First-principles data

C2H4N2Te2 (P2_1/c, monoclinic) by r2SCAN+D3(BJ) -> V/N 16.0 Å^3/atom
Nb3Rh (Cmcm, orthorhombic) by r2SCAN+SOC -> V/N 16.8 Å^3/atom [observed: Nb3Rh (Pm-3n): volume 16.73 Å³/atom (diffraction)]
Ni3Ru (Pm-3m, cubic) by r²SCAN -> V/N 11.3 Å^3/atom
CoRhSi2Sr2 (P-4m2, tetragonal) by PBEsol -> V/N 22.7 Å^3/atom
IrLa2NiRu2 (C2/m, monoclinic) by r²SCAN -> V/N 18.3 Å^3/atom
Co2Cu13 (C2/m, monoclinic) by EAM (force field) -> V/N 11.7 Å^3/atom
AlNi12Sb3 (P4/mmm, tetragonal) by HSE06 -> V/N 12.1 Å^3/atom
Ru2CoAl4 (P4/mmm) by PBEsol -> V/N 14.0 Å^3/atom
Ge4Se3SnTe2 (I4mm, tetragonal), biaxially strained by +1% in the (110) plane by r²SCAN -> V/N 26.4 Å^3/atom
brownmillerite In2O5Sr2 (Ima2, orthorhombic), uniaxially strained by -1.5% along [010] by PBEsol -> V/N 15.3 Å^3/atom [observed: unstrained In2O5Sr2 (Ima2): volume 15.46 Å³/atom (diffraction)]
CoCuRuTi3 (I4/mmm, tetragonal), biaxially strained by -0.75% in the (001) plane by PBEsol -> V/N 13.5 Å^3/atom
AgRu7 (Fmm2, orthorhombic) by PET-OMat-S (machine-learned potential) -> V/N 14.2 Å^3/atom
Y2ScAlN4 (C2/m) by PET-MAD-S 1.6 (machine-learned potential) -> V/N 12.3 Å^3/atom
AlMn (Pm-3m, cubic) by r2SCAN-L -> V/N 12.6 Å^3/atom
ordered W0.5Mo0.5Ru (P4/mmm, tetragonal) by PBEsol -> V/N 14.5 Å^3/atom
TaHf7N4 (P3m1), +1.6% biaxial strain in the (0001) plane by r²SCAN -> V/N 15.5 Å^3/atom
RhTa (Pm-3m, cubic) by LDA -> V/N 15.4 Å^3/atom
Cu2O2Sr (I4_1/amd, tetragonal), biaxially strained by -1% in the (100) plane by PBEsol -> V/N 14.2 Å^3/atom
Fe3Ni (Immm, orthorhombic), under 2 GPa pressure by PET-OMat-S (machine-learned potential) -> V/N 11.4 Å^3/atom
CdLaSSb (R-3m, rhombohedral) by r²SCAN -> V/N 28.9 Å^3/atom
IrSi (P2_1/c, monoclinic), biaxially strained by +2.4% in the (001) plane by BEEF-vdW -> V/N 14.4 Å^3/atom [observed: unstrained IrSi (Pnma): volume 13.99 Å³/atom (diffraction)]
GeHg3O4 (P1, triclinic), biaxially strained by -1.5% in the (100) plane by r2SCAN+D3(BJ) -> V/N 17.0 Å^3/atom
CGe4Sn7 (P3m1, trigonal) by r²SCAN -> V/N 28.2 Å^3/atom
AsF6LiRb2 (Fm-3m, cubic), uniaxially strained by -1.2% along [001] by PBEsol -> V/N 14.5 Å^3/atom